rhombohedral SrRhCl6 in R-3m was studied in SevenNet-0 (machine-learned potential), where its cell volume per atom equals 29.3 Å³ per atom.
Within r²SCAN, trigonal Ti5Mo4 in P-3m1 is found to have a cell volume per atom of 16.1 Å³ per atom.
2H-SiGe was studied in TPSS, where its cell volume per atom equals 21.1 Å³ per atom.
Ba2SrCaS4 in Imma was studied in GGA-PBEsol, where its cell volume per atom equals 28.0 Å³ per atom.
rhombohedral Sn2SiC in R3m was studied in r²SCAN, where its cell volume per atom equals 19.7 Å³ per atom.
monoclinic Ag5Cu3 in P2/m (-0.8% biaxial strain in the (001) plane) was studied in r²SCAN, where its cell volume per atom equals 15.0 Å³ per atom.
Within PET-OMat-S+D3(BJ) (machine-learned potential), LaF3 in P63/m is found to have a cell volume per atom of 16.4 Å³ per atom. In the lab, LaF3 (P-3c1) shows a volume of 13.69 Å³/atom (diffraction).
ZrSn3SSe7 in P3m1 was studied in LDA, where its cell volume per atom equals 24.1 Å³ per atom.